Calculated properties

PW91+U run on Ca2 Fe1 La1 O6 (R-3), on the lattice of Sr2LaFeO6 finished: net magnetic moment = 0.3 μB per atom
AM05 run on Co1 Cu1 (P3m1), +1% biaxial strain in the (0001) plane finished: net magnetic moment = 0.8 μB per atom
LAK run on Nb1 O6 Ru1 Sr2 (P4/mmm) finished: net magnetic moment = 0.1 μB per atom
PBEsol+U run on Cl2 Cu1, sheet, +1.5% uniaxial strain in its plane, at right angles to a shortest lattice vector (remark: doubtful: it relaxed to a cell whose proportions differ from the given one's by over 8%) finished: net magnetic moment = 0.3 μB per atom
LDA (VWN) run on Sc2RuBiO6 (R3), +1.5% biaxial strain in the (0001) plane (remark: doubtful: the smearing may have much effect on the result) finished: net magnetic moment = 0.1 μB per atom
r2SCAN+rVV10 run on Fe1 Pt1 (P4/mmm) finished: net magnetic moment = 1.6 μB per atom [lab value: Fe0.5Pt0.5 (alloy, Fm-3m): saturation moment per atom = 1.48 μB (4.2 K, magnetization)]
LDA run on Fe3SeTe2 (P4mm), +3% uniaxial strain along [100] finished: net magnetic moment = 1.0 μB per atom
PBEsol run on NaCl-type HoBi, +3% shear strain between [110] and [001] finished: net magnetic moment = 1.9 μB per atom
PBEsol run on K2NiF4-type K2CoF4 finished: net magnetic moment = 0.0 μB per atom
LDA run on NiIn2O4 (Fd-3m) finished: net magnetic moment = 0.3 μB per atom
PBEsol run on Fe2 Ni1 (I4/mmm), at 1.5 GPa finished: net magnetic moment = 1.8 μB per atom
PBE run on Ba1 Fe2 O8 P2 (P-1), +2.4% uniaxial strain along [010] finished: net magnetic moment = 0.6 μB per atom
r2SCAN+rVV10 run on MnCo3PbGa3 (R3), +2% biaxial strain in the (0001) plane finished: net magnetic moment = 0.7 μB per atom
LDA run on Cr1 Sb1 (P6_3/mmc), at 7.5 GPa finished: net magnetic moment = 1.1 μB per atom
PBE+U run on Ba4 O7 V2 (P2_1/c) finished: net magnetic moment = 0.0 μB per atom
r2SCAN run on FeTaO4 (Cmmm) (remark: not the ground state) finished: net magnetic moment = 0.8 μB per atom
PBE run on Fe3CoNi2 (C2/m), +2% uniaxial strain along [001], other dimensions held finished: net magnetic moment = 1.8 μB per atom
PBE+U run on Al2 Cd1 Cr2 O7 (C2/c) finished: net magnetic moment = 0.5 μB per atom
PBE run on Co1 Fe2 Ni1 (P-6m2) finished: net magnetic moment = 1.8 μB per atom
PBE+U run on NiBi2SiO6 (R3) finished: net magnetic moment = 0.2 μB per atom
r2SCAN run on Mn1 O9 Pb3 V2 (Cmcm) finished: net magnetic moment = 0.3 μB per atom
BLYP run on Al2 Co1 Ni1 (P4/mmm) finished: net magnetic moment = 0.1 μB per atom
PBEsol run on Bi2 Fe1 O6 Ru1 (C2/m) finished: net magnetic moment = 0.4 μB per atom
LAK run on Cr1 Mo1 N3 Ti1 (P3m1), at 6 GPa finished: net magnetic moment = 0.4 μB per atom
PBEsol run on cubic perovskite EuTiO3, +1.5% biaxial strain in the (001) plane finished: net magnetic moment = 1.4 μB per atom [lab value: unstrained EuTiO3 (I4/mcm): saturation moment per atom = 1.386 μB (powder, in a saturating field, 1.3 K, saturation magnetisation above 1.4 T)]
revPBE run on Mg1 Ni1 O6 Ti2 (R3), at 7.5 GPa finished: net magnetic moment = 0.2 μB per atom
PBEsol run on O6 Pb2 Sb1 V1 (Pmm2), -1% uniaxial strain along [010] finished: net magnetic moment = 0.1 μB per atom
r2SCAN run on Fe1 K1 S1 Se1 (Cc), +3.6% biaxial strain in the (001) plane (remark: not the ground state) finished: net magnetic moment = 0.8 μB per atom
PBEsol run on Fe7 Ni1 (P-6m2), -3% uniaxial strain along [0001] finished: net magnetic moment = 0.1 μB per atom
LAK run on Co2CuAg (P3m1) finished: net magnetic moment = 0.9 μB per atom
r2SCAN run on F5 Fe4 S3 (Cmcm) (remark: not the ground state) finished: net magnetic moment = 1.3 μB per atom
PBEsol run on Co3 Ru1 Si4 (R3) finished: net magnetic moment = 0.1 μB per atom